* manganese(II) telluride (MnTe) [#119], pressurized to 1.5 GPa: r²SCAN theoretical E_gap 1.77 eV [expt.: MnTe (NiAs type, P63/mmc) at ambient pressure: band gap = 1.27 eV]
* Ge3N8Si3 [#5], -3% axial strain in the [001] direction: HSE06@PBE theoretical E_gap 4.45 eV
* In5N8Sc3 [#111]: PBEsol theoretical E_gap 1.16 eV
* O6Pb2SnZr [#38]: PBEsol theoretical E_gap 2.35 eV
* zinc metaphosphate (ZnP2O6) [#15], [001]–[010] shear strain: +6.75%: HSE06@PBE theoretical E_gap 6.64 eV
* WMoO6 [P4mm]: rSCAN theoretical E_gap 0.34 eV
* C2Si [#156], -3.6% (0001) biaxial strain, out-of-plane dimension fixed: GW (G0W0 from PBE) theoretical E_gap 1.77 eV
* L12 FeNi3 [Pm-3m], +1.5% uniaxial strain along [001], other dimensions held: PBEsol theoretical E_gap 0.00 eV
* Ge4SSeTe2 [#12], pressurized to 3 GPa: PBEsol0 (remark: doubtful: the run may have ended in a false, metastable or unconverged electronic or spin state) theoretical E_gap 0.25 eV
* TiO2 [P3121]: HSE06 theoretical E_gap 5.06 eV [expt.: TiO2 (phase not stated): band gap = 3.03 eV (0 K)]
* InAlSb2 [P3m1], -1% biaxial strain in the (0001) plane: LDA theoretical E_gap 0.35 eV
* zirconium orthosilicate (ZrSiO4) [#216], -1.5% (110) biaxial strain, out-of-plane dimension fixed: B3LYP theoretical E_gap 6.69 eV [expt.: unstrained ZrSiO4 (I41/amd): band gap = 7.1 eV (estimate from synchrotron-excited luminescence spectra)]
* diamond cubic Si [Fd-3m]: HSE06@PBE theoretical E_gap 1.13 eV [expt.: band gap = 1.1 eV (diamond structure, 0 K)]
* Br2Sb2TiZr, nanosheet, lattice parameters set to ZrTiAs2Br2 values: PBE theoretical E_gap 0.00 eV
* Br3CsCu2 [#63], biaxially strained by -2.4% in the (001) plane: PBE0+D4 theoretical E_gap 4.07 eV [expt.: unstrained Br3CsCu2 (Cmcm): optical gap = 3.89 eV (powder, photoluminescence excitation peak at room temperature)]
* InMo3Te3 [#176]: HSE03 theoretical E_gap 0.00 eV [expt.: band gap = 0 eV (a metal, no gap)]